Simulation summary

| formula | space group | system | experiment | functional | result |
|---|---|---|---|---|---|
| BiIn3O6 | R3 | -1.2% biaxial strain in the (11-20) plane | - | GGA-PBE | calculated Eg (direct) 2.301 eV |
| TiTaC₂ | P4/mmm, #123 | - | - | PET-OMAD-S (machine-learned potential) | elastic stiffness constant C44 130.6 GPa; Hill-averaged Poisson ratio 0.239; isotropic aggregate VP 7.043 km s⁻¹; isotropic aggregate VS 4.125 km s⁻¹; ΘD (elastic) 623.0 K |
| Pb2V2O7 | Imma | - | - | PBE+U | length of lattice vector a 7.239 Å; cell parameter along the b axis 10.24 Å; unit-cell parameter c 7.642 Å |
| CdZnCl₄ | C2/m, #12 | (100) biaxial strain, ε = -1.2% | - | PET-MAD-S 1.6+D3(BJ) (machine-learned potential) | volume per atom 22.5 Å³ per atom |
| h-BN | P6₃/mmc, #194 | under uniaxial strain of +1.5% in the [11̄00] direction, other dimensions fixed | - | LDA | strain energy 5.613 meV per atom; axial stress under uniaxial loading (tensile positive) 13.81 GPa |
| CuAlNF | P3m1, #156 | - | - | r²SCAN | E_f -1.51 eV atom⁻¹ |
| HgZnSeTe | Amm2 | - | - | PET-OMat-S (machine-learned potential) | volume per atom 27.1 Å³ per atom |
| LuYAl₂O₆ | R32, #155 | (0001) biaxial strain, ε = -2% | - | PET-MAD-S 1.6+D3(BJ) (machine-learned potential) | strain energy 13.59 meV per atom; average in-plane stress (tensile positive) -11.33 GPa |
| Ta₂Sb | P6₃/mmc, #194 | - | - | SCAN | DOS near EF (about ±0.2 eV) 0.668 states/eV per atom |
| YInSc₂Al₂N₆ | C2, #5 | uniaxially strained by -0.8% along [010] | - | GGA-PBE | calculated E_gap 1.52 eV |
| LuInAl₂As₄ | P4/mmm, #123 | - | - | TPSS | DOS near EF (about ±0.2 eV) 0.311 states/eV per atom |
| BiCu₃S₃ | R3̄, #148 | (0001) biaxial strain, ε = -0.8% | BiCu3S3 (P212121): smallest direct gap = 1.18 eV (film, 80 K, optical absorption onset) | PBE+D3 | calculated Eg (direct) 0.795 eV |